Computed values

We ran HSE12 on m-HfO2 ([001] axis strained uniaxially by +1%) and found that its calculated electronic band gap is 6.16 eV. Experiment gives unstrained HfO2 (monoclinic, P21/c) a band gap of 5.8 eV.
When Al7NP3As3 (R3m) is calculated with MS0, the mh* (harmonic average over directions) is 0.366 m_0.
We ran PBEsol on Pd5Ag (P4/mmm) and found that its volume is 14.9 Å^3/atom.
We ran MACE-MPA-0 (machine-learned potential) on BaNiPF (P4/nmm) (remark: doubtful: it relaxed to a cell whose proportions differ from the given one's by over 8%; without LO-TO splitting) and found that its maximum zone-center phonon frequency (no LO-TO splitting) is 405 cm-1.
When Sc2ZrGa (Pmm2) is calculated with OFR2, the volume is 20.8 Å^3/atom.
We ran PBEsol+SOC on V3In (Pm-3n) (in the unit cell of Ta3In) and found that its mean density of states in a window of roughly ±0.2 eV centred on EF is 1.630 states/eV per atom, its highest spin magnetic moment among all atomic sites is 0.535 Bohr magnetons and its magnitude of the largest atomic orbital magnetic moment is 0.018 Bohr magnetons.
We ran TPSSh on CaF2 (Fm-3m) and found that its calculated electronic band gap is 8.89 eV. Measurements on it find a band gap of 12.2 eV.
We ran r²SCAN on NaSr2AsO (P4/mmm) and found that its mh* (harmonic average over directions) is 0.228 m_0.
When Al3PSb2 (P3m1) is calculated with r²SCAN, the formation enthalpy is -0.35 eV per atom.
We ran HSE03 on Cu2HgSiSSe3 (Cm) and found that its volume is 22.0 Å^3/atom.
When HfVBr6 (P-31m) is calculated with rVV10, the elastic modulus C44 is 3.72 GPa, the highest spin magnetic moment among all atomic sites is 2.429 Bohr magnetons and the νH is 0.289.
When ZnScInSSe3 (P1) is calculated with PET-OMat-S (machine-learned potential), the polycrystalline shear modulus in the Voigt-Reuss-Hill approximation is 11.68 GPa, the Young's modulus E in the Hill approximation is 30.52 GPa, the maximum zone-centre vibrational frequency of the computational cell is 326.4 cm-1, the alloy formation enthalpy from the P1 parent compounds ZnIn2SSe3 and ZnSc2SSe3 is 9.318 meV/atom, the νH is 0.306 and the longitudinal acoustic velocity (polycrystalline average) is 3.149 km/s.
We ran PBEsol on Ba2N (P4/nmm) (in the unit cell of Ba2O) (remark: doubtful) and found that its mean nearest-neighbour (NN) spacing is 2.420 Å and its average N-site bond length (5 nearest neighbors) is 2.639 Å.
We ran PBEsol on Ca3MgO4 (Cmmm) and found that its average ε∞ is 3.799 and its mean long-wavelength refractive index is 1.949.
When Ca2BiInS5 (Cmc21) is calculated with PBEsol, the incompressibility is 51 GPa.
We ran PBEsol on alpha-Ca ([111] axis strained uniaxially by +3%) and found that its mean density of states in a window of roughly ±0.2 eV centred on EF is 1.233 states/eV per atom, its average Fermi velocity is 3.689 10⁵ m/s, its orientationally averaged unscreened plasma frequency is 4.087 eV, its basal-plane Drude plasma energy ħω_p is 4.104 eV, its Drude plasma frequency for light polarized along c is 4.054 eV and its product of resistivity and electron mean free path, averaged over directions is 12.20 10⁻¹⁶ Ω m².
When IrRhCdIn (F-43m) is calculated with PBEsol, the volume is 16.2 Å^3/atom.
When CdSn2Se2Te (P3m1) (+1.5% (0001) biaxial strain) is calculated with r²SCAN, the cell length a is 4.352 Å, the unit-cell parameter c is 10.20 Å, the calculated density is 6.305 g/cm^3, the mean nearest-neighbour (NN) spacing is 2.982 Å, the shortest Sn–X distance (X in the first shell) is 2.996 Å and the maximum distance from Sn to its first-shell neighbors is 3.137 Å.
When HfW2Si6 (C222) is calculated with PET-OMat-S (machine-learned potential), the formation enthalpy is -0.32 eV per atom.
When MgHg5Se4Te2 (P3m1) (+2% biaxial (0001) strain at constant perpendicular cell length) is calculated with r²SCAN, the strain energy per atom is 7.716 meV/atom and the average in-plane normal stress (+ tensile, − compressive) is 1.909 GPa.
When La2CdSi (Fm-3m) is calculated with PBEsol (remark: without LO-TO splitting), the maximum zone-center phonon frequency (no LO-TO splitting) is 187 cm-1.
We ran rigid-ion Morse (force field) on thortveitite (Sc2Si2O7) (C2/m) ([001] axis strained uniaxially by +1%) and found that its volume is 11.7 Å^3/atom. Experiment gives unstrained Sc2Si2O7 (C2/m) a volume of 11.47 Å³/atom (diffraction).
We ran PET-OMat-S (machine-learned potential) on ordered Hg0.8Cd0.2Se0.4Te0.6 (Imm2) (-1% (010) biaxial strain) and found that its wavenumber of the lowest-lying optical phonon at the Brillouin zone centre (negative if imaginary) is 18.20 cm-1.
When AgSiF6 (P-1) is calculated with PBEsol, the wavenumber of the lowest-lying optical phonon at the Brillouin zone centre (negative if imaginary) is 76.30 cm-1.
When Li2SiF6 (P-31m) (on the lattice of Li2TiF6) is calculated with M05-2X, the calculated lowest direct band-gap energy E_dir is 14.70 eV.
We ran TASK on TiNb4 (R-3m) and found that its mean density of states in a window of roughly ±0.2 eV centred on EF is 1.306 states/eV per atom.
We ran r2SCAN+rVV10 on Ti4S3Se3Te2 (P3m1) and found that its mean density of states in a window of roughly ±0.4 eV centred on EF is 0.413 states/eV per atom, its polycrystalline shear modulus in the Voigt-Reuss-Hill approximation is 19.79 GPa, its Young's modulus E in the Hill approximation is 49.83 GPa, its elastic modulus C11 is 110.2 GPa, its elastic modulus C12 is 27.25 GPa and its elastic modulus C13 is 10.78 GPa.
When CdFeSn (P4/nmm) is calculated with LDA, the calculated electronic band gap is 0.00 eV.
When In3AsS3 (Cm) is calculated with r2SCAN+SOC (remark: doubtful: it includes the strain energy of another functional's geometry), the formation enthalpy is -0.62 eV per atom.
When Ta8CuRuRh2 (I4/mmm) (on the lattice of Zr8CuRuRh2) is calculated with PBEsol, the wavenumber of the lowest-lying optical phonon at the Brillouin zone centre (negative if imaginary) is -132.7 cm-1.
We ran r2SCAN+D3(BJ) on FrKBrCl (P2/m) and found that its volume is 39.7 Å^3/atom.
We ran rSCAN on hcp Au (P63/mmc) (relaxed from hcp) and found that its calculated electronic band gap is 0.00 eV. Measurements on Au (phase not stated) find a band gap of 0 eV (a metal, no gap).